Simulation summary

Y3CNF2 (P21/m, #11) by r2SCAN => volume 14.7 Å³/atom
TlInCl6 (C2/m) by r2SCAN+rVV10 => volume 26.4 Å³/atom
Y2Pd2O7 (Fd-3m, #227) by r2SCAN => volume 11.8 Å³/atom
TaON (P21) by r2SCAN => volume 10.9 Å³/atom; vs measured: TaON (P21/c): volume = 10.76 Å³/atom (diffraction)
Ni3Ga3Ge4 (Im-3m) by r2SCAN => volume 14.9 Å³/atom
CaICl (P4/nmm, #129) by r2SCAN => volume 28.8 Å³/atom
CoCuGa2 (Fm-3m) by r2SCAN => volume 12.4 Å³/atom
KCuTe (P63/mmc) by r2SCAN+rVV10 => volume 27.9 Å³/atom; vs measured: volume = 28.57 Å³/atom (diffraction)
KBa3SbO6 (R-3c, #167) by r2SCAN => volume 17.4 Å³/atom
Sr3O(CO4) (Pnma, #62), no spin by r2SCAN => volume 13.5 Å³/atom
La2TbAl6 (P6/mmm, #191) by r2SCAN => volume 23.3 Å³/atom
Cs2Zn3S4 (Ibam) by PBEsol => volume 24.7 Å³/atom
CaAuSi (Imm2, #44) by r2SCAN => volume 20.0 Å³/atom
AcCl3 (P63/m, #176) by r2SCAN => volume 29.4 Å³/atom; vs measured: volume = 28.74 Å³/atom (diffraction)
Gd2SnI2 (P-3m1, #164) by HSE06+D3 => volume 34.3 Å³/atom
RhSn2 (I4/mcm, #140) by r2SCAN => volume 19.7 Å³/atom; vs measured: volume = 19.25 Å³/atom (diffraction)